Computed values

[vdW-DF2] TmNi2B2C [I4/mmm]: speed of sound for longitudinal waves = 5.63 km s⁻¹, transverse sound velocity = 2.87 km s⁻¹, Debye temperature TD = 423 K; vs measured: TmNi2B2C (phase not stated): Debye temperature = 320 K (1.5 to 400 K, calorimetric, specific heat)
[r2SCAN] rock salt RbF: speed of sound for longitudinal waves = 3.56 km s⁻¹, transverse sound velocity = 1.91 km s⁻¹, Debye temperature TD = 219 K; vs measured: longitudinal speed of sound = 3.416 km/s (rock salt, 295 K, Hill average of single-crystal constants, ultrasonic pulse), transverse speed of sound = 1.828 km/s (rock salt, 295 K, Hill average of single-crystal constants, ultrasonic pulse), Debye temperature = 224 K (from elastic constants)
[revPBE+D3] sphalerite ZnTe: speed of sound for longitudinal waves = 3.73 km s⁻¹, transverse sound velocity = 1.97 km s⁻¹, Debye temperature TD = 214 K; vs measured: longitudinal speed of sound = 3.8 km/s (298 K), Debye temperature = 223 K (zincblende, from elastic constants, low-temperature limit)
[LDA] scheelite-type SrMoO4: speed of sound for longitudinal waves = 5.11 km s⁻¹, transverse sound velocity = 2.69 km s⁻¹, Debye temperature TD = 371 K; vs measured: longitudinal speed of sound = 5.079 km/s (Hill average from single-crystal elastic constants, ultrasonic pulse), transverse speed of sound = 2.712 km/s (Hill average from single-crystal elastic constants, ultrasonic pulse), Debye temperature = 252 K (scheelite, from elastic constants)
[revTPSS] FeSi2 [Cmce]: speed of sound for longitudinal waves = 8.73 km s⁻¹, transverse sound velocity = 5.26 km s⁻¹, Debye temperature TD = 754 K; vs measured: Debye temperature = 630 K (0 K, calorimetric, heat capacity)
[revPBE] YNiSi3 [Cmmm]: speed of sound for longitudinal waves = 7.00 km s⁻¹, transverse sound velocity = 4.23 km s⁻¹, Debye temperature TD = 544 K; vs measured: Debye temperature = 466 K (orthorhombic Cmmm, single crystal, calorimetric, thermal relaxation calorimetry)
[rVV10] PtHg2 [P4/mmm]: speed of sound for longitudinal waves = 2.85 km s⁻¹, transverse sound velocity = 1.28 km s⁻¹, Debye temperature TD = 145 K; vs measured: Debye temperature = 167 K (tetragonal, from recoil-free fraction, two-phase HgPt + Hg2Pt sample, 199Hg Mössbauer spectroscopy)
[rVV10] c-Si: speed of sound for longitudinal waves = 8.69 km s⁻¹, transverse sound velocity = 5.30 km s⁻¹, Debye temperature TD = 632 K; vs measured: longitudinal speed of sound = 9.1 km/s, transverse speed of sound = 5.4 km/s, Debye temperature = 625 K (approximate value)